Calculated properties

HSE06 predicts that AgCuInGaTe4 in I-4, no. 82 has a calculated direct gap E_g^dir of 1.05 eV and a calculated SOC-corrected band gap of 0.81 eV.

HSE06 predicts that TiNb7Si8O32 in I-42m has a magnetization M of 0.1 μB/atom.

the study of adsorption in HSE06 (starting from r2SCAN's structures) gives a (110)-oriented surface of CrSnSbO6 in P4_2nm, no. 102 an adsorption energy E_ads of CO calculated with the HSE06 hybrid functional of -0.62 eV.

r2SCAN+rVV10 gives a (110)-oriented surface of CoNbO4 (cobalt niobium oxide) in C2/m, no. 12 (atoms: as cut) a VBM depth below vacuum (semi-local functional) of 6.06 eV and an E_vac − E_CBM (semilocal DFT) of 4.91 eV.

r2SCAN gives Ti3AlN (titanium aluminum nitride) in P4/mbm, no. 127 a meta-GGA (r2SCAN) adsorption energy for *H of -0.779 eV.

r2SCAN predicts that the Ca-Au compound CaAu2 in Imma, no. 74 has an average volume per atom of 22 A^3/atom. As measured, it has a volume of 21.88 Å³/atom (diffraction).

r2SCAN gives AuGa26As27 in F-43m a modulus of elasticity in shear of 38 GPa and an E-modulus of 96 GPa.

r2SCAN gives Ti3VO (titanium vanadium oxide) in Pm-3m, no. 221 (no spin) an average volume per atom of 14 A^3/atom.